{"compound": "HfZrSiGe", "space_group": "P21/m, No. 11", "method": "optB88-vdW", "V/N [Å³ per atom]": 18.2}
{"compound": "V3Pd7", "space_group": "C2/m, No. 12", "system": "spin-unpolarized", "method": "r2SCAN meta-GGA", "V/N [Å³ per atom]": 14.3}
{"compound": "VZnGa", "space_group": "P63/mmc, No. 194", "system": "at a pressure of 3 GPa", "method": "OFR2", "V/N [Å³ per atom]": 13.6}
{"compound": "Fe3Co", "space_group": "Cmmm", "method": "EAM (force field)", "V/N [Å³ per atom]": 11.5}
{"compound": "FeTi2Ga2", "space_group": "P4/mbm, No. 127", "system": "biaxially strained by -1.5% in the (001) plane", "method": "PET-OMat-S (machine-learned potential)", "V/N [Å³ per atom]": 14.8}
{"compound": "ZrIr2Au", "space_group": "P4/mmm, No. 123", "method": "LAK", "V/N [Å³ per atom]": 16.8}
{"compound": "BaLiP", "space_group": "P63/mmc", "method": "PET-OMat-S (machine-learned potential)", "V/N [Å³ per atom]": 25.8}
{"compound": "W2RuPd2Si4", "space_group": "P3m1, No. 156", "method": "r²SCAN+rVV10", "V/N [Å³ per atom]": 16.3}
{"compound": "Rh8Ir", "space_group": "I4/mmm, No. 139", "system": "at a pressure of 4 GPa", "method": "DFT (PBEsol)", "V/N [Å³ per atom]": 13.4}
{"compound": "Li3LuAs2", "space_group": "P-3m1, No. 164", "method": "DFT (PBEsol)", "V/N [Å³ per atom]": 16.4}
{"compound": "LaY5Bi6", "space_group": "C2/m, No. 12", "system": "uniaxial strain ε = -0.8% along [100]", "method": "r2SCAN meta-GGA", "V/N [Å³ per atom]": 32.4}
{"compound": "AgCuFe2O4", "space_group": "P-6m2", "method": "SevenNet-l3i5 (machine-learned potential)", "V/N [Å³ per atom]": 12.4}
{"compound": "AuZrPO5", "space_group": "C2/c, No. 15", "method": "MACE-MPA-0 (machine-learned potential)", "V/N [Å³ per atom]": 14.4}
{"compound": "Sr3Ga2As4", "space_group": "C2/c, No. 15", "system": "biaxially strained by +0.8% in the (100) plane", "method": "HSE06 hybrid DFT", "V/N [Å³ per atom]": 27.4}
{"compound": "Al5N4P", "space_group": "I-4m2, No. 119", "method": "MACE-MPA-0 (machine-learned potential)", "V/N [Å³ per atom]": 12.3}
{"compound": "AgGaSe2O8", "space_group": "C2/m", "system": "+2.4% uniaxial strain along [001]", "method": "HSE06 hybrid DFT", "V/N [Å³ per atom]": 14.5}
{"compound": "Cs2MnF5", "space_group": "P4/mmm, No. 123", "system": "biaxially strained by +1.5% in the (001) plane", "method": "DFT-LDA", "remark": "not the ground state", "V/N [Å³ per atom]": 19.9}
{"compound": "Ru2AgCu3", "space_group": "Amm2", "system": "+1.5% uniaxial strain along [001]", "method": "DFT (PBEsol)", "V/N [Å³ per atom]": 13.2}
{"compound": "CaNiSnGe2", "space_group": "I4mm", "method": "SevenNet-l3i5 (machine-learned potential)", "V/N [Å³ per atom]": 20.5}
{"compound": "CrMn2Pt", "space_group": "Fm-3m, No. 225", "method": "PET-OMat-S (machine-learned potential)", "V/N [Å³ per atom]": 14.1}
{"compound": "Ti2CrCoPt2Al2", "space_group": "Pmmm", "system": "-0.75% uniaxial strain along [100]", "method": "PET-OMat-S (machine-learned potential)", "V/N [Å³ per atom]": 14.1}
{"compound": "Lu2Pd3ZnSi4", "space_group": "P-4m2, No. 115", "method": "r2SCAN meta-GGA", "V/N [Å³ per atom]": 16.5}
{"compound": "ZrNiSi", "space_group": "P63mc, No. 186", "method": "PET-OMat-S (machine-learned potential)", "V/N [Å³ per atom]": 15.3}
{"compound": "MnAuZn6", "space_group": "P4/mmm, No. 123", "system": "magnetic moments reversed on every other (001) plane", "method": "DFT (PBEsol)", "V/N [Å³ per atom]": 13.9}
{"compound": "TaNb3Ni8", "space_group": "P3m1", "method": "PET-OMAD-S (machine-learned potential)", "V/N [Å³ per atom]": 12.5}
{"compound": "tin dibromide", "space_group": "Pnma, No. 62", "system": "uniaxial strain ε = +1.5% along [001]", "method": "rev-vdW-DF2", "V/N [Å³ per atom]": 31.1}
{"compound": "MnGa2Se4", "space_group": "I-4", "measured": "volume 24.76 Å³/atom (diffraction)", "method": "r2SCAN meta-GGA", "V/N [Å³ per atom]": 25.2}
{"compound": "LaZnAl2Ge", "space_group": "I4mm, No. 107", "method": "PET-OMAD-S (machine-learned potential)", "V/N [Å³ per atom]": 19.4}
{"compound": "Mo5Ni4", "space_group": "I4/mmm, No. 139", "system": "uniaxial strain ε = +1% along [110]", "method": "DFT (PBEsol)", "V/N [Å³ per atom]": 13.1}
{"compound": "TbRu2GeC", "space_group": "Cmcm, No. 63", "method": "DFT (PBEsol)", "V/N [Å³ per atom]": 15.2}
{"compound": "1T-niobium(IV) sulfide", "system": "uniaxial strain ε = +2.4% along [1-100]", "method": "GFN1-xTB (tight binding)", "V/N [Å³ per atom]": 15.5}
{"compound": "Hg3ZnTe4", "space_group": "Fmm2, No. 42", "method": "WC", "V/N [Å³ per atom]": 32.2}